- KCuH2O2 (Pm): GGA-PBEsol volume 11.6 Å³/atom
- Hf3V2N5 (R-3m), uniaxial strain ∥ [0001]: +1%: GGA-PBE volume 10.6 Å³/atom
- AlSb (Pa-3): AM05 volume 26.8 Å³/atom; vs experiment: AlSb (F-43m): volume = 28.86 Å³/atom (diffraction)
- TmP (Fm-3m): GGA-PBEsol (remark: not the ground state) volume 21.2 Å³/atom